Calculated properties

## K2AuAl3Te6 in Ibam
r2SCAN results
calculated E_gap: 1.2 eV

## trigonal BiGeAsO6(11-22) slab in P312
r2SCAN results
VBM depth below vacuum: 6.9 eV

## triclinic InSiPS in P1
HSE06 results
electron complexity factor (HSE06): 2.8
smallest principal electron effective mass (HSE06): 0.27 m0
maximum eigenvalue of the electron effective mass tensor at the HSE06 level: 0.61 m0
HSE06 minimum direct CB1–CB2 splitting near the CBM: 0.11 eV
assured Fermi surface complexity factor for electrons from HSE06: 2
assured electron density-of-states effective mass (HSE06): 0.53 m0

## 2H-LiTaSe2, carriers: holes
PBEsol, with HSE06's band energies results
acoustic-phonon contribution to the hole resistivity, to the nearest 5%: 5 %
HSE06 valence-band density-of-states mass: 0.61 m0

## Fe8Co3Pt in I4/mmm, (001) surface
r2SCAN results
γ_surf: 2.6 J m⁻²

## Sc2B2Se in R-3m, (0001) surface
r2SCAN results
γ_surf: 1.3 J m⁻²

## rhombohedral Y4BiPdSe3(01-15) slab in R3m
r2SCAN+rVV10 results
γ_surf: 0.8 J m⁻²

## Zn5Ga12O2N14 in Pnnm
HSE06 results
calculated minimum direct band gap: 1.94 eV

## orthorhombic LuMgHf2N4 in Imma, wavelength: 633, thickness: 10
PBEsol, for the best-conducting or the mean polarisation results
ħω_p of the lowest plasmon (most conductive polarisation or polarisation average): 1.76 eV

## α-La2W2O9
r2SCAN results
magnetic moment: 0.0 μB/atom

## orthorhombic Fe2Zn(013) slab in Immm
r2SCAN results
γ_surf: 1.9 J m⁻²

## orthorhombic ThIrSb in Pnma
r2SCAN results
shear modulus: 52 GPa
elastic modulus (E): 138 GPa

## B2AsP in I-42d, temperature: 300
Boltzmann equation in r2SCAN results
mean phonon thermal conductivity at room temperature calculated with the r2SCAN functional: 263.0 W/m-K
smallest principal value of the lattice thermal conductivity tensor at room temperature from the Boltzmann transport equation with r²SCAN: 262.88 W/m-K
highest-to-lowest directional ratio of lattice thermal conductivity κl at room temperature obtained by solving the BTE with r2SCAN force constants: 1.00
average phonon broadening relative to mode frequency at room temperature from the BTE with the r2SCAN functional: 0.12 %
ratio of coherence conductivity κc to total lattice thermal conductivity κL at room temperature (BTE with the r2SCAN functional): 0.09 %

## tetragonal SnV4O9 in P4/n
r2SCAN+U results
V/N: 12 Å^3/atom

## rhombohedral CoGa(BO3)2 in R-3, temperature: 300
Boltzmann equation in r2SCAN+U results
average lattice thermal conductivity at room temperature (r2SCAN+U): 29.0 W/m-K
minimum over directions of the lattice thermal conductivity κl at room temperature from Boltzmann transport using r2SCAN with a Hubbard U correction: 26.66 W/m-K
κ_lat anisotropy ratio (max/min) at room temperature from BTE calculations using r2SCAN with a Hubbard U correction: 1.13
average frequency-normalised phonon broadening at room temperature from r2SCAN+U Boltzmann transport calculations: 0.82 %
wave-like tunneling fraction of the lattice thermal conductivity at room temperature from the Boltzmann transport equation with r2SCAN+U: 0.89 %

## monoclinic KNa2PO4 in P21/c
r2SCAN results
calculated density: 2.70 g/cc
E_hull (compound itself excluded from the hull): 2 meV/atom
atomization energy per atom: 4.60 eV/atom

## triclinic Mn3TaO8 in P1, wavelength: 193
HSE06 with independent particles, at long wavelengths results
independent-particle refractive index n(λ → ∞) from the HSE06 band structure: 2.43
long-wavelength birefringence in the independent-particle approximation with HSE06 bands: 0.178

## orthorhombic FeRu3Si6 in Pbcn
HSE06 results
calculated minimum direct band gap: 1.30 eV

## orthorhombic CsGeSb in Pnma
r2SCAN results
magnetic moment: 0.0 μB/atom

## tetragonal Ti2MoZn in P4/mmm
r2SCAN results
magnetic moment: 0.0 μB/atom

## cubic BaHg3Ti4O12 in Im-3
r2SCANh results
V/N: 12 Å^3/atom

## tetragonal MgGa2SnAs4 in I-4
an optimally tuned hybrid with spin-orbit coupling results
calculated E_gap: 0.9 eV

## B2 MgTl
r2SCAN results
smallest principal plasma frequency ħω_p: 9.35 eV
second-largest principal plasma energy ħω_p as a fraction of the largest: 1
flat-surface solar absorptance: 14 %
visible light transmittance of a film 10 nm thick: 46 %
negative of the ratio of the real to the imaginary part of the permittivity at 633 nm: 6.52
optical reflectivity at a wavelength of 633 nm: 93 %

## trigonal Mg2Ir3Sb(10-10) slab in P-3m1
r2SCAN results
γ_surf: 1.6 J m⁻²

## rhombohedral ScSb(BO3)2 in R-3
r2SCAN results
shear modulus: 64 GPa
elastic modulus (E): 169 GPa

## orthorhombic Zn3Te2S in Cmc21
r2SCANh results
magnetic moment: 0.0 μB/atom

## antiperovskite Nd3InN in Pm-3m
r2SCAN results
V/N: 25 Å^3/atom
measured: volume = 24.70 Å³/atom (diffraction)

## chalcopyrite BeGeAs2
AMSET without the carriers' screening of phonons (r2SCAN's bands fitted to HSE06's, with spin-orbit coupling) results
electron mobility at 600 K (AMSET): 231 cm2/V·s
peak n-type thermoelectric power factor S²σ at 600 K from AMSET: 37.2 μW/(cm K²)
AMSET thermopower at n = 10¹⁹ cm⁻³ and T = 600 K: -339 uV/K
zT_max (n-type, 600 K, assumed κ_lat): 1.15
μe (AMSET, 600 K, second-best axis): 276 cm2/V·s
inverse electron lifetime due to polar phonons in the impurity-free crystal at 600 K: 17.0 per ps

## hexagonal Al3BC in P63/mmc
DD-r2SCANH results
excess of the smallest direct bandgap over the fundamental bandgap at the DD-r2SCANH level: 1.31 eV

## MoNO2F5 in P1
r2SCAN+rVV10 results
calculated E_gap: 3.7 eV

## hexagonal BiWSe2 in P-6m2
r2SCAN+rVV10 results
calculated density: 9.00 g/cc
E_hull (compound itself excluded from the hull): 174 meV/atom
atomization energy per atom: 4.37 eV/atom
N(EF): 0.22 per eV per atom

## Sn7Te2Cl10 in P1
r2SCAN+rVV10 with the gap of HSE06, with independent particles results
thin-film extinction coefficient (k) at λ = 193 nm: 1.73
optical constant n of the film at a wavelength of 193 nm: 1.63